Crystal	Space group	Case	Theory	Calculated minimum direct energy gap [eV]	observed
CuInTe2	#122	-1% biaxial strain in the (110) plane	GLLB-SC	0.700	unstrained CuInTe2 (chalcopyrite, I-42d): band gap 0.95 eV (298 K)
LiAlSe2	#122	on the lattice of LiAlS2	CAM-B3LYP	6.360	unstrained LiAlSe2 (Pna21): band gap 3.6 eV (powder, optical band gap)
Cd2Zn2SeTe3	P-4m2	-	BEEF-vdW	0.584	-
ordered In0.5Al0.5As0.5Sb0.5	#25	+2.4% uniaxial strain along [010]	HSE	0.622	-
SnBr2	#12	+1.5% uniaxial strain along [100], other dimensions held	mBEEF	2.534	unstrained SnBr2 (Pnma): band gap 3.5 eV (single crystal, 300 K, optical absorption)
Cs2HfBr5I	#107	+2% uniaxial strain along [110]	r²SCAN+D3(BJ)	3.106	-
ScSnSbTe4	#160	-	optB88-vdW	0.520	-
ordered Ca4NSbTe0.5Se0.5	#38	-	GGA-PBEsol	1.007	-